DFT results

[PET-OMat-S (machine-learned potential)] La2CoAg (P21/m, No. 11), -1.5% uniaxial strain parallel to [010] (remark: doubtful: it relaxed to a cell whose proportions differ from the given one's by over 8%): atomic volume = 26 Å^3/atom
[r²SCAN] theta-Al2O3: atomic volume = 9 Å^3/atom [lab value: volume 9.37 Å³/atom (diffraction)]